DFT results

In1 K1 Se2 (Fdd2); HSE06+D3; net spin moment: 0.00 μB/atom
N1 O1 Ti6 (P-31c); isotropic Eliashberg theory in r2SCAN; superconducting T_c within the isotropic approximation to Eliashberg theory: 2.6 K
Al12 Cd1 O19 (P63/mmc); r2SCAN+rVV10; net spin moment: 0.00 μB/atom
scheelite-type BaMoO4 (I41/a); r²SCAN; bulk elastic modulus: 63 GPa [experimental value: bulk modulus = 56 GPa (scheelite, high-pressure synchrotron powder X-ray diffraction)]
P2 Rb4 Se9 (C2/c); r2SCAN's bands fitted to HSE06's (with spin-orbit coupling); E_CBM − E_VBM of the bands used (HSE06+SOC): 2.37 eV
Sb3AsS6 (Pmc21); r2SCAN with independent particles and HSE06's gap, where absorption reaches 1 per μm (remark: by direct transitions alone, 0.20 eV above the indirect gap); absorption onset (α = 1 μm⁻¹): 1.57 eV
α-lanthanum metaborate; r2SCANh; computed smallest direct gap: 6.93 eV; computed band gap including spin-orbit coupling: 6.91 eV; crystal density: 4.23 g cm⁻³; energy relative to competing phases: 7 meV per atom [experimental value: density = 4.2 g/cm³ (single crystal, X-ray density, X-ray diffraction)]
caesium auride oxide (P63/mmc); r2SCAN+rVV10; crystal density: 5.71 g cm⁻³; energy relative to competing phases: -16 meV per atom; cohesive energy per atom: 2.67 eV/atom
Be1 Cd1 P4 Si2 (I-4); Boltzmann equation in r2SCAN; Wigner coherence term as a fraction of the total lattice thermal conductivity at room temperature (r2SCAN, Boltzmann transport): 0.34 %; max-to-min anisotropy ratio of the phonon thermal conductivity at room temperature from r²SCAN BTE calculations: 1.05; minimum over directions of the lattice thermal conductivity κ_l at room temperature from r2SCAN Boltzmann transport: 19.59 W/mK; mean relative spectral width of the phonon modes at room temperature from Boltzmann transport theory at the r²SCAN level: 0.43 %; orientation-averaged phonon thermal conductivity at room temperature from r²SCAN Boltzmann transport calculations: 20.25 W/mK; mean phonon thermal conductivity κ_ph at room temperature and 20 nm grain size calculated with the r2SCAN functional: 4.06 W/mK
lead(II) orthovanadate (C2); HSE06; formation energy from the elements: -1.91 eV/atom [experimental value: Pb3V2O8 (P21/c): formation enthalpy = -2374 kJ/mol (298 K)]
dilead trioxide (P21/c); DD-RSH-CAM with spin-orbit coupling; computed band gap E_g: 2.39 eV
B6 Ni3 Sc2 (Cmmm); r²SCAN; bulk elastic modulus: 213 GPa
BaCuScS3 (Cmcm); HSE06; lattice thermal conductivity along the a axis at room temperature from the Boltzmann transport equation with HSE06: 4.08 W/mK; phononic thermal conductivity κ_ph parallel to the crystallographic b axis at room temperature from the BTE at the HSE06 level: 2.16 W/mK; c-axis κ_l at room temperature obtained by solving the BTE at the HSE06 level: 2.46 W/mK; phonon mean free path at which the normalized cumulative κ_L reaches 0.5 (BTE with HSE06, T = 300 K): 14.9 nm; orientation-averaged phonon thermal conductivity at room temperature excluding phonon-isotope scattering (BTE with the HSE06 hybrid functional): 2.92 W/mK; four-phonon scattering fraction for heat-carrying phonons at room temperature (BTE, HSE06): 9.1 %
Ag2 S3 Si1 (Cc); r2SCAN+rVV10; crystal density: 4.66 g cm⁻³; energy relative to competing phases: 1 meV per atom; cohesive energy per atom: 3.86 eV/atom [experimental value: Ag2 S3 Si1 (monoclinic, P21/c): density = 4.3988 g/cm³ (calculated from X-ray cell)]
Al4SiC4 (Pnma), (101) surface; r²SCAN; γ_surf: 2.09 J/m2
CsPtTl4 (Pmma); G₀W₀@r2SCAN; hot-electron lifetime at 2 eV (G0W0): 6.77 fs; electron IMFP at 2 eV (G0W0): 2.8 nm; electron IMFP at 5 eV (G0W0): 0.9 nm; quasihole lifetime at 2 eV from one-shot GW: 7.3 fs; hot-hole inelastic mean free path λ_h at 2 eV from one-shot GW: 1.5 nm